With HSE06 hybrid DFT, we obtain for tetragonal MgCdSi2As4 (space group I-4, no. 82) (remark: doubtful: it includes the strain energy of another functional's geometry) an energy of mixing from MgSiAs2 and CdSiAs2 in the I-42d structure of -2.272 meV/atom.
Calculations on rhombohedral HfNbC2 (space group R3m, no. 160) with PET-OMat-S (machine-learned potential) yield an energy of formation of -0.55 eV/atom.
Calculations on cubic V2MoFe (space group Fm-3m, no. 225) (lattice parameters set to V2CrFe values) with DFT (PBEsol) (remark: without LO-TO splitting) yield a top optical phonon of 306 cm-1.
With revTPSS, we obtain for trigonal VMoSe3Te (space group P3m1, no. 156) (remark: doubtful: it includes the strain energy of another functional's geometry) an energy of formation of -0.61 eV/atom.
Experiment gives PbMoO4 (I41/a) at ambient pressure a volume of 14.90 Å³/atom (diffraction). With r2SCAN meta-GGA, we obtain for wulfenite (lead(II) molybdate) (under an applied pressure of 3 GPa) a volume of 14.4 Å³/atom.
Calculations on orthorhombic MgCdO2 (space group Pmmn, no. 59) with PET-OMAD-S (machine-learned potential) yield a shear modulus (Hill average) of 68.69 GPa, a Young's modulus (Hill average) of 177.5 GPa, a Poisson's ratio (Hill average) of 0.292, a longitudinal speed of sound in a polycrystal of 6.130 km/s, a transverse speed of sound in a polycrystal of 3.322 km/s and an elastic Debye temperature of 492.5 K.
Calculations on trigonal Ta2VPd9 (space group P-3m1, no. 164) with DFT (PBEsol) yield an energy of formation of -0.37 eV/atom.
With DFT (PBEsol), we obtain for HfAu2Ga (space group P4/mmm) a lowest optical phonon at the zone centre (negative if imaginary) of 48.72 cm⁻¹.
Calculations on Sn2F3Cl (space group Cmcm) with r2SCAN meta-GGA (remark: without LO-TO splitting) yield a top optical phonon of 439 cm-1.
With HSE06 hybrid DFT, we obtain for hexagonal PtAg2Cu3 (space group P-6m2, no. 187) an elastic constant C33 of 207.5 GPa, an elastic constant C44 of 28.73 GPa, a Poisson's ratio (Hill average) of 0.343, a longitudinal speed of sound in a polycrystal of 4.072 km/s, a transverse speed of sound in a polycrystal of 1.993 km/s and an elastic Debye temperature of 272.8 K.
Calculations on orthorhombic Ag2Au (space group Immm, no. 71) with DFT (PBEsol) yield a phonon-limited resistivity at 300 K of 2.2 μΩ cm.
With r2SCAN+D3(BJ)-ATM, we obtain for trigonal TiPt2S2Se4 (space group P3m1, no. 156) (under biaxial strain of -1% in the (0001) plane) a volume of 21.0 Å³/atom.